DFT results

With r2SCAN+rVV10, we obtain for AsSb3Se3Te3 (Pm) (remark: doubtful: the gap is so narrow that the bands may be inverted) a CBM effective mass of 0.18 m0.
With rVV10, we obtain for ordered Mo0.5W0.5O2Cl2 (Pm) a computed band gap E_g of 2.02 eV.
Calculations on Ge3N4 (I-43d) with DD-RSH-CAM yield a computed E_g (direct) of 4.063 eV.
Calculations on LiNiScSi (F-43m) (+1.2% (001) biaxial strain) with BLYP (remark: doubtful: the differences between the cells may be largely numerical noise or rounding) yield a wavenumber of the lowest-lying optical phonon at the Brillouin zone centre (negative if imaginary) of 172.6 cm-1.
Calculations on In6Ti (Fm-3m) with GGA-PBEsol yield a ΔE_f of -0.01 eV atom⁻¹.
Calculations on ScPd2Mg2 (P-3m1) with PET-OMAD-S (machine-learned potential) yield a bulk elastic modulus of 80 GPa.
With PBE0, we obtain for zinc-blende CdSe (F-43m) (+3% uniaxial strain along [110]) (remark: without LO-TO splitting) a highest-frequency Γ mode without LO–TO splitting of 163 cm-1. When unstrained CdSe (zincblende, F-43m) is measured, the zone-centre TO phonon is 169 cm⁻¹ (300 K).
With r²SCAN, we obtain for CsSnTe3 (P-1) a polycrystalline shear modulus in the Voigt-Reuss-Hill approximation of 4.91 GPa, a Young's modulus E in the Hill approximation of 12.74 GPa, a maximum phonon frequency at Γ (simulation cell) of 203.7 cm-1, a Poisson's ratio (Hill) of 0.298, a v_L (polycrystal) of 1.899 km s⁻¹ and a transverse acoustic velocity v_T in polycrystalline form of 1.018 km s⁻¹.
Calculations on ordered Mg0.875Cd0.125O (Pmmm) with DD-r2SCANH yield a computed E_g (direct) of 6.803 eV.
Calculations on ordered Sc0.25Ga0.25Al0.5N (P4mm) with PET-MAD-S 1.6 (machine-learned potential) yield a polycrystalline shear modulus in the Voigt-Reuss-Hill approximation of 171.1 GPa, a Young's modulus E in the Hill approximation of 411.8 GPa, a C11 of 507.2 GPa, a C12 of 47.08 GPa, a C13 of 149.9 GPa and a C33 of 375.3 GPa.
Calculations on CaCu3Ti2 (P4/mmm) (fixed CaTi2Ir3 cell) with MS1 yield a computed band gap E_g of 0.00 eV.
With PET-OMat-S (machine-learned potential), we obtain for Co2W (Immm) (remark: without LO-TO splitting) a highest-frequency Γ mode without LO–TO splitting of 230 cm-1.
Calculations on Ca2Pd3Si (R-3m) with r²SCAN yield a volume per atom of 18.2 Å3/atom.
With r²SCAN, we obtain for SC16 AsGa (+2% uniaxial strain parallel to [001]) (remark: without LO-TO splitting) a highest-frequency Γ mode without LO–TO splitting of 252 cm-1. When unstrained AsGa (F-43m) is measured, the highest zone-centre phonon is 267.5 cm⁻¹ (zone-centre TO phonon).
Calculations on cubic antiperovskite Ca3GeO (Pm-3m) (+0.75% uniaxial strain along [001]) with BEEF-vdW yield a volume per atom of 21.7 Å3/atom. Experimentally, unstrained Ca3GeO (Pm-3m) has a volume of 21.14 Å³/atom (diffraction).
With r²SCAN, we obtain for AlAsB5P5 (Pm) (uniaxial ε_[010] = +2%, ε_⊥ = 0) a nearest-neighbor distance averaged over all atoms of 2.024 Å, a shortest P nearest-neighbour distance of 1.969 Å and a longest P–neighbour distance in the first coordination sphere of 2.270 Å.
Calculations on GaSbSeTe2 (C2/m) with r2SCAN+D3(BJ) (remark: doubtful: the gap is so narrow that the bands may be crossed or inverted) yield a computed band gap E_g of 0.14 eV.
Calculations on BiO4Sb (I41/a) with r²SCAN (remark: doubtful: two programs disagree under PBEsol) yield a total (electronic + ionic) dielectric constant of 32.9. Experimentally, BiO4Sb (C2/c) has a static permittivity of 19.3 (powder, microwave dielectric measurement).
Calculations on AsAuPb (P3m1) with SevenNet-l3i5 (machine-learned potential) yield a bulk elastic modulus of 53 GPa.
With LAK, we obtain for InSbSn (P3m1) (-0.75% uniaxial strain parallel to [0001]) (remark: doubtful) an average Fermi velocity of 7.412 10⁵ m/s.
Calculations on AgGa (P-6m2) with vdW-DF3-opt1 yield a density of states within about 0.2 eV of the Fermi energy of 0.279 states/eV per atom and an average Fermi velocity of 10.83 10⁵ m/s.
Calculations on NiRuZnZr (Pmmm) with DFT-LDA yield a density of states within about 0.2 eV of the Fermi energy of 0.192 states/eV per atom and an average Fermi velocity of 4.681 10⁵ m/s.
Calculations on ordered Mg0.2Cd0.8Se0.4Te0.6 (R3m) with r²SCAN yield a hole effective mass m_h* harmonically averaged over directions of 0.312 m0.
With BEEF-vdW, we obtain for MoCo2B4 (Immm) a ΔE_f of -0.39 eV atom⁻¹.
Calculations on In2Pt (Fm-3m) with SOGGA yield a density of states within about 0.2 eV of the Fermi energy of 0.372 states/eV per atom and an average Fermi velocity of 11.55 10⁵ m/s.
With HISS, we obtain for ordered Mg0.5Cd0.5Se0.25Te0.75 (Fmm2) a computed E_g (direct) of 2.568 eV.
With DFT-LDA, we obtain for 4H-SiC (P63mc) (at 5 GPa) a volume per atom of 9.9 Å3/atom. In experiments on SiC (R3m) at ambient pressure, the volume is 10.33 Å³/atom (diffraction).
With HSE, we obtain for NbAlW10 (P-1) a volume per atom of 15.9 Å3/atom.
Calculations on Br2GaI (C2/m) with r2SCAN+rVV10 yield a density of 4.507 g cm⁻³, a nearest-neighbor distance averaged over all atoms of 2.808 Å, an a-axis length of 10.58 Å, a lattice constant b of 4.407 Å, a lattice parameter c of 5.688 Å and an interaxial angle β in the conventional cell of 97.93 deg.
Calculations on Ag6InSb (P-6m2) with PET-OMat-S (machine-learned potential) yield a bulk elastic modulus of 72 GPa.
Calculations on BaAl2Se2Te2 (Cccm) (+2% uniaxial strain along [100]) with PET-OMAD-S (machine-learned potential) yield a volume per atom of 31.8 Å3/atom.
With r2SCANh, we obtain for MgRb2Sb2Sr (P-4m2) (fixed Rb2CaMgSb2 cell) a computed E_g (direct) of 2.085 eV.